Computed values

With PBEsol, we obtain for NbFe2In (space group #225) a density of states within about 0.2 eV of the Fermi level of 0.338 states/eV per atom, a mean Fermi velocity of 1.655 10⁵ m/s, a shear modulus (Hill average) of 104.5 GPa, a Young's modulus (Hill average) of 269.3 GPa, an elastic constant C11 of 342.3 GPa and an elastic constant C12 of 148.1 GPa. Calculations on Mn4AlGa3Ge4 (space group #107) with PBEsol+DMFT yield a largest lasting moment of a d shell in the paramagnet of 2.196 μB and a largest instantaneous moment of a d shell of 2.751 μB. With BEEF-vdW, we obtain for the (101) surface plane of Mg4AgGa5 (space group #123) (8.9 Å thick) (remark: doubtful: the cells may differ in a second way, such as a distortion that only some of them made, so their differences needn't come from the stated change) a work function of 4.0 eV. Calculations on Bi substituting for Te in a sheet of Ga2S2Te (1 in 12) with SOGGA (remark: doubtful: it includes the strain energy of another functional's geometry) yield a substitution energy of 0.0 eV. With r2SCAN, we obtain for a neutral Se vacancy in TaMoS3Se (space group R3m) (24-atom cell) (remark: doubtful: the cells may differ in a second way, such as a distortion that only some of them made, so their differences needn't come from the stated change) a density of states within about 0.4 eV of the Fermi level of 0.428 states/eV per atom. Calculations on a sheet of TaMoSe4 (space group Pmma) (2 layers) with r²SCAN+D3(BJ) yield a cleavage energy of 0.5 J/m². Calculations on a two-dimensional (2D) nanosheet of Cr2PdTe6 (space group #162) (2 ML) with vdW-DF-C09 yield a density of states within about 0.2 eV of the Fermi level of 0.460 states/eV per atom, a spin polarisation near the Fermi level of 28.83 % and a largest spin moment on one atom of 2.789 μB. With PBEsol, we obtain for a neutral Vac_Sr center (site 1 of 2) in Sr3HfV2O9 (space group #164) (calculated in a cell of 30 atoms) a density of states within about 0.4 eV of the Fermi level of 0.239 states/eV per atom, a spin polarisation near the Fermi level of 32.52 %, a net spin moment of the cell of 1.623 μB and a largest spin moment on one atom of 0.393 μB. With r2SCAN, we obtain for the (010) surface plane of Co5CuAl6 (space group #65) (6.1 Å thick) (remark: doubtful: it includes the strain energy of another functional's geometry) a surface energy of 2.2 J/m². Calculations on Cd substituting for Pd in V2CoPd (space group P4/mmm) (1 in 8) with HSE06 yield a substitution energy of 1.3 eV. Calculations on Mg substituting for In in AuAgIn (space group I4mm) (20% Mg) with WC yield a density of states within about 0.4 eV of the Fermi level of 0.290 states/eV per atom. With HISS, we obtain for In2GaAlTe4 (space group #5) a theoretical band gap of 1.1 eV. Calculations on a neutral Sr_Ba center in Ba2SrAg6 (space group #162) (calculated in a cell of 27 atoms) with r2SCAN yield a density of states within about 0.4 eV of the Fermi level of 0.390 states/eV per atom. With HISS, we obtain for Mg2Cd3Te5 (space group #44) a theoretical smallest direct gap of 2.491 eV. In the lab, Cd0.6Mg0.4Te (alloy, F-43m) shows a band gap of 2.35 eV (film, 5 K). Calculations on a Cd_Ag center in BaAgTeF (space group #129) (x_Cd = 25%) with r2SCAN yield a lattice constant a of 4.567 Å, a lattice constant c of 9.930 Å, a mean distance from the doped site to its 8 nearest neighbours of 3.137 Å and a change in volume per atom of 3.247 %. Calculations on HgZn7S7Te (space group Pm) with MS-PBEl yield a theoretical widest gap near the Fermi level of 0.789 eV and a theoretical gap between filled and empty levels of 0.789 eV. With MACE-MPA-0 (machine-learned potential), we obtain for a neutral H_i center in Ba2Pd6AlB (space group #12) (30-atom supercell, referenced to the pure elements) a formation energy of -0.1 eV. Calculations on Be substituting for Ga in hexagonal GaTe (space group P63/mmc) (6.25% Be) with r²SCAN+D3(BJ) yield a theoretical widest gap near the Fermi level of 0.262 eV and a theoretical gap between filled and empty levels of 0.000 eV. Experimentally, GaTe (P63/mmc) has a smallest direct gap of 1.45 eV (film, optical transmission). Calculations on Ti9Ta2Pd16 (space group Fmm2) (far pair) with HSE03 yield a density of states within about 0.4 eV of the Fermi level of 0.597 states/eV per atom. Calculations on a neutral V_Mg center (site 2 of 2) in MgCrO4 (space group #12) (calculated in a cell of 24 atoms) with HSE06 yield a theoretical widest gap near the Fermi level of 1.646 eV, a theoretical gap between filled and empty levels of 1.646 eV, a net spin moment of the cell of 2 μB and a largest spin moment on one atom of 0.713 μB. With PET-OMat-S (machine-learned potential), we obtain for the (11-20) surface of IrCo2NiGa4 (space group R-3m) (4.1 Å film) a surface energy of 1.3 J/m². Calculations on I substituting for Br in Ag3Br2Cl2 (space group P-1) (1 in 10) with r²SCAN+SOC yield a density of states within about 0.4 eV of the Fermi level of 0.408 states/eV per atom. Calculations on Pd4SeS7 (space group R3) with r2SCAN (remark: doubtful: the cell and its end members may not have kept one structure) yield an energy of mixing from PdSe2 and PdS2 in the Pa-3 structure of 9.381 meV/atom. Calculations on K2CdGeSe2S2 (space group #5) with LDA (remark: doubtful: it includes the strain energy of another functional's geometry) yield a formation energy of -0.8 eV per atom.